DFT results

* monoclinic wolframite ScNbO$_{4}$: HSE06 (remark: without LO-TO splitting) highest Γ-point phonon frequency 837 cm-1
* alpha-PbO2-type MgF$_{2}$: r²SCAN (remark: without LO-TO splitting) highest Γ-point phonon frequency 525 cm-1; vs measured: MgF2 (rutile, P42/mnm): highest zone-centre phonon 511.2 cm⁻¹ (single crystal, 300 K, Raman spectroscopy)
* α-ThSiO$_{4}$: HSE06 (remark: without LO-TO splitting) highest Γ-point phonon frequency 928 cm-1
* Sc$_{2}$Si$_{3}$O$_{9}$ (P6$_{3}$/mcm): r²SCAN (remark: without LO-TO splitting) highest Γ-point phonon frequency 1120 cm-1